Calculated properties

Formula & Symmetry & Functional & Remark & Result & lab value \\
\hline
orthorhombic C$_{2}$H$_{7}$NaO$_{4}$S$_{2}$ & Pna2$_{1}$ & r²SCAN+rVV10 & - & theoretical direct gap E$_{g}$^dir 4.81 eV & - \\
rhombohedral B$_{2}$CaO$_{6}$Te & R$\bar{3}$ & DFT-HSE06 & - & theoretical direct gap E$_{g}$^dir 4.16 eV; theoretical E$_{gap}$ with SO coupling 4.02 eV; theoretical min. direct gap (incl. SOC) 4.02 eV & - \\
monoclinic Ca$_{2}$Ce$_{3}$N$_{6}$Np & C2/m & DFT-HSE06 & - & theoretical direct gap E$_{g}$^dir 0.21 eV & - \\
monoclinic Li$_{3}$S$_{6}$SmTb$_{2}$ & C2/m & DFT-HSE06 & 4f levels left out & theoretical direct gap E$_{g}$^dir 3.26 eV & - \\
monoclinic AgC$_{2}$CaO$_{6}$ & C2/c & DFT-r2SCAN & - & theoretical direct gap E$_{g}$^dir 0.31 eV & - \\
hexagonal BaO$_{12}$Sr$_{2}$Y$_{6}$ & P$\bar{6}$ & DFT-HSE06 & - & theoretical direct gap E$_{g}$^dir 4.43 eV; theoretical E$_{gap}$ with SO coupling 4.42 eV & - \\
baddeleyite-type O$_{2}$Ti & P2$_{1}$/c & DFT-HSE06 & - & theoretical direct gap E$_{g}$^dir 3.92 eV; theoretical E$_{gap}$ with SO coupling 3.84 eV & O2Ti (anatase, I41/amd): smallest direct gap 3.98 eV (experiment quoted from earlier work); O2Ti (phase not stated): band gap 3.2 eV (pure) \\
triclinic K$_{3}$O$_{6}$Sr$_{2}$W & P$\bar{1}$ & DFT-HSE06 & - & theoretical direct gap E$_{g}$^dir 1.50 eV & - \\
monoclinic AgNb$_{3}$O$_{8}$ & Cm & DFT-r2SCAN & - & theoretical direct gap E$_{g}$^dir 2.34 eV & - \\
monoclinic ordered Na$_{0.5}$Li$_{1.5}$PaSe$_{3}$ & C2/m & DFT-r2SCAN & - & theoretical direct gap E$_{g}$^dir 0.65 eV; theoretical E$_{gap}$ with SO coupling 0.49 eV & - \\
cubic Cl$_{9}$In$_{7}$ & Pa$\bar{3}$ & DFT-HSE06 & - & theoretical direct gap E$_{g}$^dir 2.71 eV; theoretical E$_{gap}$ with SO coupling 2.70 eV & - \\
cubic F$_{6}$FeFr$_{2}$Rb & Fm$\bar{3}$m & DFT-HSE06 & - & theoretical direct gap E$_{g}$^dir 6.38 eV; theoretical E$_{gap}$ with SO coupling 5.26 eV & - \\
orthorhombic GaGd$_{4}$S$_{9}$Sb & Aea2 & DFT-HSE06 & - & theoretical direct gap E$_{g}$^dir 3.18 eV; theoretical E$_{gap}$ with SO coupling 3.06 eV & band gap 2.41 eV (orthorhombic) \\
chalcopyrite GeSb$_{2}$Zn & - & DFT-HSE06 & - & theoretical direct gap E$_{g}$^dir 0.60 eV; theoretical E$_{gap}$ with SO coupling 0.38 eV; theoretical min. direct gap (incl. SOC) 0.38 eV & - \\
monoclinic InP$_{2}$RbS$_{7}$ & C2 & DFT-HSE06 & - & theoretical direct gap E$_{g}$^dir 3.20 eV; theoretical E$_{gap}$ with SO coupling 3.18 eV & - \\
monoclinic CuF$_{5}$Rh & C2/c & DFT-HSE06 & - & theoretical direct gap E$_{g}$^dir 3.35 eV & - \\
monoclinic BiMnO$_{3}$ & P2$_{1}$/c & r²SCAN+U & - & theoretical direct gap E$_{g}$^dir 0.38 eV; theoretical E$_{gap}$ with SO coupling 0.35 eV & BiMnO3 (monoclinic distorted perovskite, C2/c): band gap 0.9 eV (powder, soft X-ray emission and absorption) \\
orthorhombic Ba$_{2}$CdP$_{2}$ & Cmc2$_{1}$ & DFT-HSE06 & - & theoretical direct gap E$_{g}$^dir 1.40 eV; theoretical E$_{gap}$ with SO coupling 1.40 eV & - \\
rhombohedral Br$_{8}$CsPuZn$_{2}$ & R$\bar{3}$ & DFT-HSE06 & - & theoretical direct gap E$_{g}$^dir 3.22 eV & - \\
monoclinic AgAsGe$_{2}$O$_{6}$ & C2/c & DFT-r2SCAN & - & theoretical direct gap E$_{g}$^dir 2.84 eV & - \\
RhSe2 & Pnma & DFT-HSE06 & - & theoretical direct gap E$_{g}$^dir 0.89 eV; theoretical E$_{gap}$ with SO coupling 0.30 eV; theoretical min. direct gap (incl. SOC) 0.88 eV & optical gap 0.6 eV (IrSe2 structure, polycrystal, n-type) \\
steedeite (BH$_{2}$Mn$_{2}$NaO$_{11}$Si$_{3}$) & - & r²SCAN+U & - & theoretical direct gap E$_{g}$^dir 3.48 eV & - \\
trigonal CrO$_{6}$PaZr & P$\bar{3}$1c & r²SCAN+U & - & theoretical direct gap E$_{g}$^dir 2.26 eV; theoretical E$_{gap}$ with SO coupling 2.24 eV & - \\
C4H2Cl2N2 & P21/c & DFT-HSE06 & - & theoretical direct gap E$_{g}$^dir 4.89 eV; theoretical E$_{gap}$ with SO coupling 4.89 eV & - \\